{"compound": "cubic Th3P4-type Ti3N4", "method": "TASK", "computed smallest direct gap [eV]": 0.691}
{"compound": "tetragonal BaMoSe4", "space_group": "No. 88", "method": "DFT-PBEsol", "computed smallest direct gap [eV]": 0.526}
{"compound": "tetragonal Cd2SeTe", "space_group": "No. 122", "method": "WC", "computed smallest direct gap [eV]": 0.409}
{"compound": "CdZnSnSe4", "space_group": "I-4", "system": "+1% biaxial strain in the (001) plane", "method": "HSEsol", "computed smallest direct gap [eV]": 1.666}
{"compound": "r-BN", "space_group": "No. 160", "system": "-3% [11-20] uniaxial strain", "method": "r2SCAN+rVV10", "computed smallest direct gap [eV]": 5.429, "observed": "BN (hexagonal (h-BN), P63/mmc): smallest direct gap 6.45 eV (film, doped, 300 K, photocurrent excitation spectroscopy)"}
{"compound": "trigonal Cd2Mg2SSe3", "space_group": "No. 156", "method": "rMS-RPBEl", "computed smallest direct gap [eV]": 1.647}
{"compound": "orthorhombic MgHg4STe4", "space_group": "No. 44", "method": "DFT-HSE06", "computed smallest direct gap [eV]": 0.300}
{"compound": "tetragonal AgBSe2", "space_group": "No. 122", "method": "r2SCAN+SOC", "computed smallest direct gap [eV]": 2.113}
{"compound": "orthorhombic GaBNP", "space_group": "No. 26", "system": "uniaxial [100] strain of -3.6%, laterally clamped", "method": "DFT-r2SCAN", "computed smallest direct gap [eV]": 0.791}
{"compound": "Ca6SeS5", "space_group": "P-62m", "method": "HSEsol", "computed smallest direct gap [eV]": 3.788}
{"compound": "Bi2Ti4O11", "space_group": "C2/m", "system": "+1% uniaxial strain along [010], other dimensions held", "method": "DFT-HSE06", "computed smallest direct gap [eV]": 3.997, "energy relative to the unstrained cell [meV/atom]": 1.277, "uniaxial stress, positive in tension [GPa]": 3.329}
{"compound": "CaO2", "space_group": "Pna21", "system": "-1% biaxial strain in the (001) plane", "method": "DFT-r2SCAN", "computed smallest direct gap [eV]": 4.228}